DFT results

AM05 run on ZrNi3 [Pm-3m] finished: bulk modulus = 187 GPa
PBEsol run on VCr2Sn [Fm-3m] (remark: doubtful) finished: bulk modulus = 168 GPa
PBEsol run on B4N3P [Cm] finished: bulk modulus = 284 GPa
r2SCAN+rVV10 run on Sc3GaN4 [Pmmm], lattice fixed to that of Sc3InN4 finished: bulk modulus = 163 GPa
PET-OMat-S (machine-learned potential) run on Cd2AsCl [P3m1] finished: bulk modulus = 24 GPa
MACE-MPA-0 (machine-learned potential) run on BaSrNb2O6 [P4/mmm] finished: bulk modulus = 163 GPa
LDA run on fcc Au finished: bulk modulus = 178 GPa; vs experiment: bulk modulus = 171.7 GPa (cubic, 298 K, adiabatic)
PET-OMat-S+D3(BJ) (machine-learned potential) run on Sb4S4BrI3 [Pm] finished: bulk modulus = 22 GPa
PET-OMAD-S (machine-learned potential) run on InGaAlP3 [P3m1] finished: bulk modulus = 74 GPa
LDA run on TaW [Cmmm] finished: bulk modulus = 280 GPa
PBE run on W [Im-3m] finished: bulk modulus = 305 GPa; vs experiment: bulk modulus = 308 GPa (bcc, earlier compression experiment)
rVV10 run on B2 AuMg [Pm-3m] finished: bulk modulus = 81 GPa
MACE-MPA-0 (machine-learned potential) run on Gd2YO2 [I4/mmm] finished: bulk modulus = 60 GPa
GFN1-xTB (tight binding) run on In4GaAlN6 [P3m1] finished: bulk modulus = 82 GPa
MACE-MPA-0 (machine-learned potential) run on KBaSnNbO6 [F-43m] finished: bulk modulus = 138 GPa
PBE run on 4H-ZnS, input structure: variant 1 in space group P63mc finished: bulk modulus = 70 GPa; vs experiment: ZnS (zincblende, F-43m): bulk modulus = 76.37 GPa